{"compound": "alpha-SnO", "observed": "volume = 18.13 Å³/atom (296 K, diffraction)", "method": "rev-vdW-DF2", "mean atomic volume [A^3/atom]": 17.9}